DFT results

Formula & Symmetry & System & Functional & Result & expt. \\
\hline
MoPd3 & I4/mmm & - & DFT (r2SCAN) & C13 180.6 GPa; C33 321.9 GPa; C44 127.3 GPa; polarization-averaged intraband plasma energy 4.829 eV; ħω_p,ab 5.545 eV; bare c-axis plasma frequency ω_p,c 2.907 eV & - \\
MgInAlO4 & R3m & - & DFT (PBEsol) & bulk modulus K 167 GPa & - \\
hcp zinc metal & - & - & PET-MAD-S 1.6 (machine-learned potential) & cell volume per atom 15.1 Å³/atom & volume 15.21 Å³/atom (diffraction) \\
fcc iridium & Fm-3m & - & DFT (PBE) & cell volume per atom 14.5 Å³/atom & volume 14.15 Å³/atom (diffraction) \\
Ta2RhAl5 & P4/mmm & - & PET-OMat-S (machine-learned potential) & bulk modulus K 141 GPa & - \\
LaAl2Ge2 & P-3m1 & - & AM05 & near-Fermi-level density of states (DOS, window half-width ≈ 0.2 eV) 0.359 states/eV per atom & - \\
In2NSb & P-4m2 & - & DFT (PBEsol) & lowest optical phonon frequency at Γ (imaginary shown as negative) 53.46 1/cm & - \\
GaBP2 & P3m1 & - & DFT (PBEsol) & bulk modulus K 112 GPa & - \\
TlBiTeSe & C2/m & - & PET-OMAD-S (machine-learned potential) & arithmetic mean of the Voigt and Reuss shear moduli 17.18 GPa; VRH Young's modulus 44.54 GPa; maximum zone-centre vibrational frequency of the computational cell 133.5 1/cm; mixing enthalpy with respect to R-3m TlBiSe2 and R-3m TlBiTe2 3.734 meV atom⁻¹; ν_H 0.297; longitudinal sound velocity v_l (polycrystalline) 2.672 km s⁻¹ & - \\
Ti2CS & P63/mmc & - & LDA (VWN) & near-Fermi-level density of states (DOS, window half-width ≈ 0.2 eV) 0.241 states/eV per atom & - \\
MgSnO2 & P-4m2 & - & DFT (PBEsol) & cell volume per atom 15.3 Å³/atom & - \\
TiP-type zirconium monoarsenide & P63/mmc & external pressure of 16 GPa & DFT (r2SCAN) & cell volume per atom 18.5 Å³/atom & ZrAs (P63/mmc) at ambient pressure: volume 20.16 Å³/atom (diffraction) \\